Within r²SCANh, ZrHf2O6 [Cm] is found to have a calculated lowest direct bandgap of 5.567 eV. Zr3MoC2N2 [P-6m2] was studied in DFT (r2SCAN), where its ρ(300 K) equals 50 μΩ-cm. Within MACE-MPA-0 (machine-learned potential), LiC2S2 [C2/m] is found to have a formation energy per atom of -0.2 eV per atom. Within rVV10, SnGe2SeTe2 [P3m1] is found to have a calculated lowest direct bandgap of 0.639 eV. Within SevenNet-0 (machine-learned potential), Ca2ThTeS3 [Amm2] is found to have an atomic volume of 29 Å3/atom. Si2GeSn [Cm] was studied in LAK, where its atomic volume equals 20 Å3/atom. Ta2Ti4C3N3 [P3m1] was studied in MACE-MPA-0 (machine-learned potential), where its incompressibility equals 262 GPa. ilmenite-type MnNiO3 [R-3] (biaxially strained by -1% in the (0001) plane) was studied in ωB97X, where its calculated VBM–CBM gap equals 8.3 eV. Measurements on MnNiO3 (rhombohedral, R-3) find a band gap of 2.2 eV (nanostructure, UV-visible absorption).